* Al2Tl2SSe3 (P3m1), -3% biaxial strain in the (0001) plane: GW (G₀W₀@HSE06) theoretical band gap 0.45 eV
* Sr3Ti2GeO9 (P-3m1): DFT (PBEsol) lowest optical phonon at the zone centre (negative if imaginary) 111.2 cm⁻¹, mean electronic relative permittivity 5.537, mean lattice thermal conductivity at 300 K 6.273 W/(m K), lattice thermal conductivity across the c axis at 300 K 6.373 W/(m K), lattice thermal conductivity along the c axis at 300 K 6.072 W/(m K), mean lattice thermal conductivity at 300 K with a single isotope of each element 6.293 W/(m K)
* AlAg2InO4 (P-3m1): DFT (PBEsol) (remark: doubtful) mean lattice thermal conductivity at 300 K 15.19 W/(m K), lattice thermal conductivity across the c axis at 300 K 13.92 W/(m K), mean lattice thermal conductivity at 300 K with a single isotope of each element 15.28 W/(m K)
* Cd2Fe3Si (R-3m), biaxially strained by +2.4% in the (0001) plane: r2SCAN meta-GGA density of states within about 0.2 eV of the Fermi level 0.468 states/eV per atom, spin polarisation near the Fermi level -39.46 %, largest spin moment on one atom 2.694 μB, mean in-plane stress, positive in tension 4.905 GPa
* ZrAgIn2 (P4/mmm): r2SCAN meta-GGA density of states within about 0.2 eV of the Fermi level 0.353 states/eV per atom, mean Fermi velocity 6.225 10⁵ m/s
* Mg2CdP2 (P3m1): WC hole mass (harmonic mean over directions) 0.312 m_e
* Ba3Ti2Se6 (I4/mmm), cell parameters taken from Ba3Ti2S6: HSE06 hybrid DFT density of states within about 0.4 eV of the Fermi level 0.479 states/eV per atom
* Mg2Cd3S3Te2 (R3m), +1.6% uniaxial strain along [11-20]: TASK theoretical band gap 1.53 eV
* indium metal (Pm-3n): HSE06 hybrid DFT (remark: doubtful: the k-mesh, or the interpolation on it, may be too coarse) density of states within about 0.2 eV of the Fermi level 0.459 states/eV per atom
* Mg3PtZn2 (P4/mmm), cell parameters taken from Mg3PtAu2: HSE06 hybrid DFT theoretical band gap 0.00 eV
* CoPtB2 (Amm2): revTPSS (remark: doubtful: it includes the strain energy of another functional's geometry) energy of formation -0.15 eV per atom
* Zr3GeO8 (Pmmm): optPBE-vdW volume 12.4 Å³ per atom [expt.: Zr3GeO8 (I-42m): volume = 10.91 Å³/atom (diffraction)]
* MgPb2ZnSe4 (P-42m): HSEsol volume 30.6 Å³ per atom
* Ti2Pt2S3Se5 (Pm), +2.25% uniaxial strain along [001]: HSE06+D3(BJ) (remark: doubtful) theoretical smallest direct gap 0.237 eV
* Ti2W4CN5 (P3m1): TM density of states within about 0.4 eV of the Fermi level 0.424 states/eV per atom
* PbGe (Cm), cell parameters taken from SnGe: DFT (PBEsol) theoretical band gap 0.00 eV